Simulation summary

Task: estimate the r2SCAN meta-GGA result for the (111) surface of Zr4Ga2S (Pbam).
Answer: work function 3.5 eV

Task: estimate the HSE06 hybrid DFT result for Sr-hardystonite (strontium zinc silicate).
Answer: calculated band gap 5.8 eV

Task: estimate the DFT (PBEsol) result for Sc5Mg4 (I4/mmm, tetragonal).
Answer: volume 23 Å³ per atom

Q: What does r2SCAN meta-GGA give for HgBeTe2 (I-42d, tetragonal)?
A: The shear modulus is 25 GPa and the Young's modulus is 64 GPa.

Q: What does r2SCAN+rVV10 give for the (0001) surface of hexagonal GaTe (P63/mmc)?
A: The ionization potential is 5.2 eV.
In the lab, GaTe (C2/m) shows an ionisation energy of 4.95 eV.

Task: estimate the r2SCAN meta-GGA result for Fe3Mo5N8 (C2/m, monoclinic).
Answer: bulk modulus 280 GPa

Task: estimate the Boltzmann equation in the hybrid HSE06 result for La2PbO (P4/nmm, tetragonal).
Answer: share of the lattice thermal conductivity that is tunnelling between modes at 300 K by the Boltzmann equation in HSE06 2.00 % and mean width of the phonons, as a share of their frequency, at 300 K by the Boltzmann equation in HSE06 1.50 %

Q: What does Meep, on r2SCAN give for NiAsSe (P213, cubic)?
A: The wire-grid extinction ratio at 248 nm is 27.1 dB and the wire-grid transmittance at 248 nm is 46 %.

Task: estimate the HSE06 hybrid DFT result for AgMg2InSe4 (Cm, monoclinic).
Answer: calculated least direct gap 1.13 eV

Task: estimate the r2SCAN+U result for PdCrSbO6 (P42nm, tetragonal).
Answer: bulk modulus 223 GPa

Task: estimate the strained cells' stresses (r2SCAN+rVV10) result for cadmium indium selenide (CdIn2Se4) (I-42m, tetragonal).
Answer: longitudinal modulus, as AMSET was given it 57 GPa

Task: estimate the the bands' velocities (r2SCAN, with PBEsol's spin-orbit correction) result for Th2C (R-3m, rhombohedral).
Answer: plasma energy in r2SCAN, with any correction for spin-orbit coupling 4.31 eV

Q: What does DD-r2SCANH with spin-orbit coupling give for Sr2Hf7O16 (R-3, rhombohedral)?
A: The calculated band gap is 7.1 eV.

Task: estimate the DD-r2SCANH with spin-orbit coupling result for orthorhombic CaHfO3 (Pnma).
Answer: excess of the least direct gap over the band gap by DD-r2SCANH 0.00 eV

Task: estimate the r2SCAN+rVV10 result for the (102) surface of Ga2GeSe (I-42d).
Answer: surface energy 0.8 J/m²

Task: estimate the HSE06 hybrid DFT result for GaAlAsP (R3m).
Answer: calculated band gap 2.1 eV

Q: What does r2SCAN meta-GGA give for TaBe2 (Fd-3m)?
A: The energy of formation is -0.2 eV per atom.

Task: estimate the r2SCAN meta-GGA result for Sc6Ni2Cd (Immm, orthorhombic).
Answer: net moment 0.0 μB per atom

Task: estimate the r2SCAN meta-GGA result for Si2(CN2)N2 (Aea2, orthorhombic).
Answer: energy of formation -0.8 eV per atom

Q: What does DFT (PBEsol) give for BaLaNb2O6 (P4/mmm, tetragonal)?
A: The shear modulus is 57 GPa and the Young's modulus is 157 GPa.

Q: What does Boltzmann equation in PET-MAD, on a structure that the potential relaxed and DFT didn't, with Y's mass set to 45 give for La3YO6 (Ia-3, cubic) (temperature: 300, mass of: Y, mass: 45.0)?
A: The mean lattice thermal conductivity at 300 K by the Boltzmann equation in a learned potential, with one element's mass changed is 5.37 W/(m K), the lattice thermal conductivity in its best direction at 300 K by the Boltzmann equation in a learned potential, with one element's mass changed is 5.37 W/(m K), the lattice thermal conductivity in its worst direction at 300 K by the Boltzmann equation in a learned potential, with one element's mass changed is 5.37 W/(m K), the ratio of the best direction's lattice thermal conductivity to the worst's at 300 K by the Boltzmann equation in a learned potential, with one element's mass changed is 1.00, the mean lattice thermal conductivity with one isotope of each element at 300 K by the Boltzmann equation in a learned potential, with one element's mass changed is 5.37 W/(m K) and the mean width of the phonons, as a share of their frequency, at 300 K by the Boltzmann equation in a learned potential, with one element's mass changed is 2.13 %.

Task: estimate the Boltzmann equation in r2SCAN+U, with Ca's mass set to 50.9 result for CaVO2 (R-3m, rhombohedral) (temperature: 300, mass of: Ca, mass: 50.9) (remark: without scattering by spins).
Answer: mean lattice thermal conductivity at 300 K by the Boltzmann equation in r2SCAN+U, with one element's mass changed 28.15 W/(m K), lattice thermal conductivity in its best direction at 300 K by the Boltzmann equation in r2SCAN+U, with one element's mass changed 28.91 W/(m K), lattice thermal conductivity in its worst direction at 300 K by the Boltzmann equation in r2SCAN+U, with one element's mass changed 26.64 W/(m K), ratio of the best direction's lattice thermal conductivity to the worst's at 300 K by the Boltzmann equation in r2SCAN+U, with one element's mass changed 1.09, mean lattice thermal conductivity with one isotope of each element at 300 K by the Boltzmann equation in r2SCAN+U, with one element's mass changed 28.84 W/(m K) and lattice thermal conductivity along a at 300 K by the Boltzmann equation in r2SCAN+U, with one element's mass changed 28.91 W/(m K)

Q: What does HSE06 hybrid DFT give for La2ZnMnO6 (R-3)?
A: The calculated least direct gap is 3.63 eV.

Task: estimate the HSE06 hybrid DFT result for Ca3SnTe4 (P4/mmm, tetragonal).
Answer: net moment 0.0 μB per atom

Task: estimate the r2SCAN meta-GGA result for a (100)-oriented surface of Sc3Cu (Pnma, orthorhombic).
Answer: work function 2.6 eV

Task: estimate the HSEsol result for CuCdAlTe3 (C2221, orthorhombic).
Answer: calculated least direct gap 1.92 eV, calculated band gap with spin-orbit coupling 1.68 eV, density 5.59 g/cm³ and energy above competing phases 13 meV/atom

Task: estimate the Boltzmann equation in r2SCAN result for La3ScO6 (Ia-3) (temperature: 300).
Answer: mean lattice thermal conductivity in r2SCAN at 300 K 2.64 W/(m K), lattice thermal conductivity in its worst direction at 300 K by the Boltzmann equation in r2SCAN 2.64 W/(m K), ratio of the best direction's lattice thermal conductivity to the worst's at 300 K by the Boltzmann equation in r2SCAN 1.00, mean width of the phonons, as a share of their frequency, at 300 K by the Boltzmann equation in r2SCAN 4.86 % and share of the lattice thermal conductivity that is tunnelling between modes at 300 K by the Boltzmann equation in r2SCAN 21.55 %

Q: What does r2SCAN meta-GGA give for ordered ZnTe0.5Se0.5 (P-4m2, tetragonal)?
A: The energy of formation is -0.7 eV per atom.

Q: What does r2SCAN meta-GGA give for Ag2MgGeS4 (Pc)?
A: The energy of formation is -0.7 eV per atom.

Q: What does r2SCAN meta-GGA give for Bi6NbO12 (R-3, rhombohedral)?
A: The volume is 15 Å³ per atom.

Q: What does r2SCAN, at 300 K with vibrations give for Cu2MgSiSe4 (Pmn21)?
A: The volume at 300 K with vibrations by r2SCAN is 22.20 Å³ per atom.
When Cu2MgSiSe4 (Pmn21) is measured, the volume is 21.98 Å³/atom (293 K, diffraction).

Task: estimate the Meep, on r2SCAN result for Mn3Fe13 (Amm2, orthorhombic).
Answer: wire-grid extinction ratio at 193 nm 10.0 dB and wire-grid transmittance at 193 nm 23 %